Simulation summary

HfN (hafnium(III) nitride) (#194) by RPBE → calculated Eg 0.00 eV; vs experiment: HfN (Fm-3m): band gap 0 eV (a metal, no gap)
In3GaSb4 (#215) by DFT (PBE) → crystal density 5.368 g cm⁻³, avg. NN distance rNN 2.780 Å, a 6.533 Å, average nearest-neighbor distance around In (CN = 4) 2.863 Å, average nearest-neighbor distance around Ga (CN = 4) 2.730 Å
AlSb (aluminium antimonide) (#216), (1 1 0) surface plane, t_film = 13.2 Å by PBEsol+D3(BJ) → conduction band minimum below the vacuum level 4.24 eV; vs experiment: electron affinity 3.65 eV (single crystal, (110) face, photoelectric threshold minus gap)
Hg2ZnS2Se (#156) by r²SCAN+D3(BJ)-ATM → calculated Eg 0.00 eV
Ge3SSeTe (#8), neutral Ge_Te, 24-site supercell, all Δμ = 0 relative to the elemental phases by MACE-MPA-0 (machine-learned potential) → energy of formation 1.10 eV
theta-Al2O3 (C2/m), (001) surface, 5.5 Å film by HSE06@PBE → calculated lowest direct band-gap energy E_dir 4.740 eV; vs experiment: bulk Al2O3 (α (sapphire), R-3c): band gap 8.8 eV
alpha-germanium(II) sulfide, isolated sheet, layer number N = 1 by PBE0@PBE → calculated Eg 2.94 eV; vs experiment: GeS (Pnma): band gap 1.6 eV (nanostructure, 60 layers, absorption edge)
RuCoIrNiSi8 (#10) by r2SCAN meta-GGA → mean atomic volume 13.8 Å³/atom
rock-salt lead monoselenide (#225), Bi_Pb, 1 out of 16 by DFT (PBE) → a 6.203 Å, average nearest-neighbor distance at the 6-coordinate dopant site 3.033 Å, volume change per atom -0.259 %
Mg2ZnO3 (#164), (10-10) surface plane, t_film = 5.2 Å by CHGNet 0.3.0 (machine-learned potential) → surface energy per unit area 1.89 J/m^2
C54 TiSi2 (Fddd), neutral Si vacancy, 36-atom cell by DFT (PBE) → average outward breathing displacement of the defect's nearest neighbours -0.025 Å, maximum change in position of a host atom 0.110 Å
PbSnO2 (#99), isolated sheet, 3-layer by HSE06@PBE → calculated lowest direct band-gap energy E_dir 1.024 eV